PBE predicts that orthorhombic CuIr5Mn2Si2 (space group Pbam) has a lattice constant a of 9.023 Å, a b-axis length of 9.077 Å and a cell length c of 3.520 Å.

PBEsol predicts that orthorhombic Sn4SrBa3O12 (space group Pmm2) has a lattice constant a of 5.818 Å, a b-axis length of 8.208 Å, a cell length c of 5.846 Å, a ρ_calc of 6.938 g cm⁻³ and an average nearest-neighbor distance of 2.190 Å.

In the lab, Ga2Ca (P63/mmc) at ambient pressure shows a = 4.471, c = 7.392 Å (Guinier powder XRD). PBE gives hexagonal Ga2Ca (space group P6_3/mmc) (under 1 GPa pressure) a lattice constant a of 4.496 Å, a cell length c of 7.306 Å, a ρ_calc of 4.662 g cm⁻³, an average nearest-neighbor distance of 2.783 Å, a minimum first-shell coordination distance d_min of Ca of 3.001 Å and a maximum distance from Ca to its first-shell neighbors of 3.653 Å.

PBE gives trigonal TaHfVC3 (space group P3m1) ((0001) in-plane biaxial strain of +1%) a lattice constant a of 3.183 Å, a cell length c of 30.27 Å, a ρ_calc of 11.17 g cm⁻³, an average nearest-neighbor distance of 2.204 Å, a minimum first-shell coordination distance d_min of C of 2.160 Å and a maximum distance from C to its first-shell neighbors of 2.320 Å.

PBE+U gives monoclinic CrPdAsO4 (space group C2/c) a lattice constant a of 7.578 Å, a b-axis length of 7.458 Å, a cell length c of 16.84 Å and an angle β between the conventional lattice vectors a and c of 90.70 degrees.

PBEsol gives trigonal GaB2N2P (space group P3m1) a lattice constant a of 3.005 Å, a cell length c of 7.423 Å, a ρ_calc of 4.300 g cm⁻³ and an average nearest-neighbor distance of 1.749 Å.

As measured, unstrained Ge2Bi2Te5 (trigonal, P-3m1) has a density of 7.17 g/cm³ (293 K, from X-ray cell). rev-vdW-DF2 predicts that rhombohedral Ge2Bi2Te5 (space group R3m) ((0001) in-plane biaxial strain of +1%) has a lattice constant a of 4.330 Å, a cell length c of 53.49 Å, a ρ_calc of 6.888 g cm⁻³, an average nearest-neighbor distance of 2.999 Å, a minimum first-shell coordination distance d_min of Te of 2.861 Å and a maximum distance from Te to its first-shell neighbors of 3.295 Å.

r2SCAN gives Ge5SiN8 (space group I-4) (+2% biaxial strain in the (001) plane) a lattice constant a of 6.901 Å, a cell length c of 6.566 Å, a ρ_calc of 5.346 g cm⁻³, an average nearest-neighbor distance of 1.812 Å, a minimum first-shell coordination distance d_min of N of 1.760 Å and a maximum distance from N to its first-shell neighbors of 1.878 Å.

When unstrained Si3N4 (α, P31c) is measured, a = 7.748 Å (X-ray diffraction) and the density is 3.184 g/cm³ (theoretical density from lattice constants). PBEsol predicts that α-Si3N4 (space group P31c) (+1.5% uniaxial strain along [1-100]) has a lattice constant a of 7.852 Å, a cell length c of 5.619 Å, a ρ_calc of 3.136 g cm⁻³, an average nearest-neighbor distance of 1.735 Å, a minimum first-shell coordination distance d_min of N of 1.727 Å and a maximum distance from N to its first-shell neighbors of 1.757 Å.

As measured, unstrained BaTiO3 (tetragonal perovskite, P4mm) has a = 3.99, c = 4.03 Å (298 K, diffraction). As measured, unstrained BaTiO3 (tetragonal, P4mm) has a density of 6.01 g/cm³ (single crystal). PBEsol gives tetragonal perovskite barium titanate ((110) in-plane biaxial strain of -2%) a lattice constant a of 3.952 Å, a cell length c of 3.967 Å, a ρ_calc of 6.252 g cm⁻³, an average nearest-neighbor distance of 2.098 Å, a minimum first-shell coordination distance d_min of Ba of 2.751 Å and a relative change in the (110) interplanar spacing of 1.125 %.

PBE gives LiPSe2 (space group Cc) a lattice constant a of 12.33 Å, a b-axis length of 5.569 Å, a cell length c of 5.535 Å, a ρ_calc of 3.696 g cm⁻³, an average nearest-neighbor distance of 2.399 Å and an angle β between the conventional lattice vectors a and c of 112.2 degrees.

PBE predicts that orthorhombic VRuO4 (space group Cmmm) (under 5 GPa pressure) has a lattice constant a of 6.623 Å, a b-axis length of 6.531 Å, a cell length c of 2.788 Å, a ρ_calc of 5.948 g cm⁻³, an average nearest-neighbor distance of 1.909 Å and an avg. NN distance at the V site (6 neighbors) of 1.899 Å.

Measurements on unstrained ThGe2 (ZrSi2 type, Cmcm) find a density of 8.66 g/cm³ (X-ray). Measurements on unstrained ThGe2 (α (α-ThSi2 type), I41/amd) find a = 4.106, c = 14.193 Å (x-ray diffraction). r2SCAN predicts that ThGe2 (space group I41/amd) (-1.5% biaxial strain in the (001) plane) has a lattice constant a of 3.978 Å, a cell length c of 17.17 Å, a ρ_calc of 9.220 g cm⁻³, an average nearest-neighbor distance of 2.712 Å, a minimum first-shell coordination distance d_min of Ge of 2.499 Å and a maximum distance from Ge to its first-shell neighbors of 2.780 Å.

PBE gives trigonal Bi4Mg4SrBa (space group P-3m1) a lattice constant a of 4.886 Å, a cell length c of 16.36 Å, a ρ_calc of 5.684 g cm⁻³, an average nearest-neighbor distance of 3.089 Å, a minimum first-shell coordination distance d_min of Ba of 3.591 Å and a maximum distance from Ba to its first-shell neighbors of 3.591 Å.

PBEsol predicts that In4Al2P3Sb3 (space group Cm) (-1.5% biaxial strain in the (001) plane) has a lattice constant a of 18.37 Å, a b-axis length of 4.244 Å, a cell length c of 8.626 Å, a ρ_calc of 4.926 g cm⁻³, an average nearest-neighbor distance of 2.549 Å and a minimum first-shell coordination distance d_min of In of 2.532 Å.

PBEsol gives hexagonal CoIrMn2Ge2 (space group P-6m2) a lattice constant a of 4.148 Å, a cell length c of 5.170 Å, a ρ_calc of 10.91 g cm⁻³, an average nearest-neighbor distance of 2.426 Å, a minimum first-shell coordination distance d_min of Mn of 2.488 Å and a maximum distance from Mn to its first-shell neighbors of 2.745 Å.